Simulation summary

crystal & symmetry & case & expt. & method & remark & result \\
\hline
cubic Au (gold) & Im-3m & (111)-oriented surface, thickness t = 5.6 Å & Au (Fm-3m): mean surface energy 1.39 J/m² (polycrystal) & LDA & doubtful: it includes the strain energy of another functional's geometry & surface energy γ 1.05 J/m^2 \\
rhombohedral AlGaIn2O6 & R3 & - & - & PBE & - & cell volume per atom 11.0 Å3/atom \\
trigonal HfSiC2 & P3m1 & As replacing C (next to 1 Si), substitution level 1/16 & - & LAK & doubtful: it includes the strain energy of another functional's geometry & substitutional energy 3.40 eV \\
(010) monoclinic SnSi2Ge3 surface & Cm & H-terminated 8.1 Å slab & - & PBE & doubtful: it includes the strain energy of another functional's geometry & γ (relative to bulk and molecular H2) 0.245 J/m^2 \\
(001) rock-salt lead(II) telluride surface & - & thickness t = 19.7 Å & - & r2SCAN & doubtful: it includes the strain energy of another functional's geometry & surface energy γ 0.21 J/m^2 \\
(11-20) rhombohedral Al4PAsSb2 surface & R3m & thickness t = 6.3 Å & - & PBE & - & valence band maximum below the vacuum level 5.07 eV \\
ordered Mg0.5Cd0.5I2 & - & nanosheet & - & HSE06 & - & electron affinity χ 3.76 eV \\
orthorhombic InGaLi2O4 & C222_1 & - & - & mBJ & - & directional harmonic mean hole mass ⟨1/m_h*⟩⁻¹ 2.071 m_0 \\
monoclinic Al3Ga2P4As & Cm & - & - & r2SCAN & - & directional harmonic mean hole mass ⟨1/m_h*⟩⁻¹ 0.293 m_0 \\
(110) chalcopyrite copper indium diselenide surface & - & thickness t = 6.1 Å & - & PBEsol & - & surface energy γ 0.39 J/m^2 \\
Ti2CS & P63/mmc & neutral C interstitial, 32-atom cell, from the pure elements & - & PBEsol & - & defect formation enthalpy ΔH_f 3.72 eV \\
trigonal SnHfS4 & P3m1 & P replacing S (site 3 of 4), substitution level 1/16 & - & r2SCAN & - & cell spin magnetic moment 1 μ_B; highest spin moment of any atom 0.263 μ_B \\
CuCoSi2 & - & (010)-cut slab, ca. 11 Å thick, in the ordered crystal's own setting, outermost Cu sites occupied by Li & - & PBEsol & - & E_vac − E_F 2.53 eV \\
orthorhombic SnZr2Hf3 & Pmm2 & Y replacing Zr (site 3 of 3), substitution level 1/8 & - & vdW-DF-cx & doubtful: it includes the strain energy of another functional's geometry & substitutional energy 0.49 eV \\
TaN & - & (11-20) film, about 9 Å thick, with V for the outermost Ta & - & PBEsol & doubtful & highest spin moment of any atom 1.163 μ_B \\
monoclinic Al6P2As3Sb & Cm & - & - & SCAN & - & theoretical minimum vertical band gap 1.863 eV \\
orthorhombic RhIrBa2Sr2O8 & Amm2 & - & - & SCAN & - & magnetic moment 0.15 Bohr magnetons per atom \\
La2Zr2O7 & Fd-3m & - & formation enthalpy -4102 kJ/mol (powder, 298 K, high-temperature oxide melt drop solution calorimetry) & SevenNet-0+D3(BJ) (machine-learned potential) & - & formation energy -3.56 eV/atom \\
VTiTe4 & - & Bi replacing Te (next to 1 Ti and 2 V) in a sheet, substitution level 1/24 & - & PBEsol & - & E_vac − E_F 4.72 eV \\
hexagonal ordered W0.5Mo0.5S2 & P-6m2 & - & W0.5Mo0.5S2 (alloy, P63/mmc): band gap 1.4 eV (photoluminescence at ambient conditions) & LDA & - & theoretical E_g 0.85 eV \\
orthorhombic AlCo2Ir & Immm & - & - & PET-OMat-S (machine-learned potential) & - & formation energy -0.28 eV/atom \\
HfPtS2Te2 & Pm & Cl substituting for S (next to 1 Hf and 2 Pt), 1 in 8 & - & PET-OMat-S (machine-learned potential) & doubtful: it includes the strain energy of another functional's geometry & substitutional energy -0.73 eV \\
trigonal Si3Ge2Sn & P3m1 & - & - & revTPSS & - & theoretical E_g 0.23 eV \\
NbO2 & I41/a & neutral Nb vacancy, 24-atom cell, Nb-rich & - & LAK & doubtful: it includes the strain energy of another functional's geometry & defect formation enthalpy ΔH_f 2.80 eV \\
(010) monoclinic Ge3STe2 surface & Cm & thickness t = 8.1 Å & - & PBEsol & - & surface energy γ 0.32 J/m^2 \\
rhombohedral Cs2O (caesium oxide) & R-3m & (11-20)-oriented surface, thickness t = 10.7 Å & - & HSE06 & - & valence band maximum below the vacuum level 2.71 eV \\
hexagonal Al5W & P6_322 & neutral Al-on-W antisite defect, 36-atom supercell & - & PBE & - & density of states within about 0.4 eV of the Fermi energy 0.292 states/eV per atom \\
AgNO2 & Imm2 & neutral O vacancy, 32-atom cell & - & HSE06@PBE & doubtful & theoretical largest energy gap near the Fermi level 1.295 eV \\
tetragonal Cu2NiCoMn4Sb4 & I-42m & - & - & MACE-MPA-0 (machine-learned potential) & - & B_0 82 GPa \\
CO2 & P6222 & - & - & r2SCAN & - & formation energy -0.67 eV/atom \\
Ga4Al3PAs6 & R3m & Ge substituting for Ga (site 1 of 4), 25% Ge & - & PBE & doubtful & cell spin magnetic moment 0.076 μ_B; highest spin moment of any atom 0.047 μ_B \\
orthorhombic ZnSe2O5 (zinc diselenite) & Pbcn & - & a = 6.797, b = 10.412, c = 6.068 Å (X-ray diffraction, on the paper's own axes) & PBEsol & - & unit-cell parameter a 6.805 angstrom; lattice constant b 10.44 angstrom; cell parameter along the c axis 6.014 angstrom \\